Simulation summary

| formula | symmetry | case | theory | remark | volume [Å³ per atom] | experimental value |
|---|---|---|---|---|---|---|
| ScMnNiPt | F-43m | - | HISS | - | 15.8 | - |
| monoclinic Y10PN | P2/m | under biaxial strain of +3% in the (001) plane | HISS | - | 31.2 | - |
| cubic VRuAuZn | F-43m | - | HSEsol | - | 14.2 | - |
| HgTe | F-43m | +1% uniaxial strain along [111] | PBEsol | - | 34.8 | unstrained HgTe (F-43m): volume 33.50 Å³/atom (diffraction) |
| cubic VFeCoSn | F-43m | - | r2SCAN | doubtful | 13.6 | - |
| Na2ZnGeS3Te | Cm | - | HSE06 | - | 24.4 | - |
| cubic NbIrCo4 | F-43m | - | r²SCAN+rVV10 | - | 12.3 | - |
| tetragonal HfS | I41md | - | LDA | - | 16.3 | - |
| Ag2B2TeS2Se | C2 | - | LDA | - | 17.6 | - |
| trigonal GaAl5NAs5 | P3m1 | - | HSE06 | - | 20.7 | - |
| tetragonal TiPd2Zn | I4/mmm | - | r2SCAN | - | 14.5 | - |
| tetragonal HfCu2Si2 | I4/mmm | - | PBEsol | - | 13.9 | - |
| rhombohedral PtAl3 | R-3m | - | HSE12s | - | 15.7 | - |
| BaPt2 | Fd-3m | - | LDA | - | 20.1 | - |
| tetragonal zircon BiVO4 | I41/amd | - | PBEsol | - | 14.3 | volume 14.63 Å³/atom (diffraction) |
| monoclinic Zn6TaV3O16 | Cm | - | r2SCAN | - | 11.3 | - |
| tetragonal ScZn2Al | P4/mmm | - | r2SCAN | - | 16.6 | - |
| tetragonal Sc4Zr2In2ON | I4/mmm | - | MS-PBEl | - | 18.0 | - |
| monoclinic CuAl | Pm | - | r²SCAN+SOC | - | 13.2 | CuAl (C2/m): volume 14.03 Å³/atom (diffraction) |
| rhombohedral VGaO2 | R-3m | - | MACE-MPA-0 (machine-learned potential) | doubtful: it relaxed to a cell whose proportions differ from the given one's by over 8% | 12.6 | - |
| orthorhombic Ta3VNb2Ru2 | Fmmm | - | PET-OMAD-S (machine-learned potential) | - | 15.9 | - |
| orthorhombic La2Y2O4TeSe | Amm2 | under biaxial strain of +1% in the (001) plane | PBEsol | - | 19.6 | - |
| tetragonal Rb3KNa4S4 | I4mm | - | MACE-MPA-0 (machine-learned potential) | - | 28.0 | - |
| orthorhombic ordered AlP0.75As0.25 | Amm2 | under biaxial strain of -3% in the (010) plane | GFN1-xTB (tight binding) | - | 20.6 | - |
| trigonal Nb7MoC4 | P3m1 | - | SG4 | - | 13.6 | - |
| tetragonal PtS | P42/m | under biaxial strain of -1.5% in the (001) plane | HISS+SOC | - | 16.7 | unstrained PtS (P42/mmc): volume 18.36 Å³/atom (diffraction) |
| tetragonal Ti3VIn2 | P4/mmm | external pressure of 10 GPa | PET-OMat-S (machine-learned potential) | - | 16.6 | - |
| rhombohedral In3Al2P2Sb3 | R3m | - | PET-OMAD-S (machine-learned potential) | - | 28.5 | - |
| hexagonal TiReSi | P-62m | - | BEEF-vdW | - | 14.4 | - |
| ZrTe2 | R-3m | +1% biaxial strain in the (0001) plane | LDA | - | 29.5 | - |
| triclinic MgGaAlSe2STe | P1 | - | PBEsol | - | 25.8 | - |
| Zr3N2 | R-3m | - | r2SCAN | - | 14.6 | - |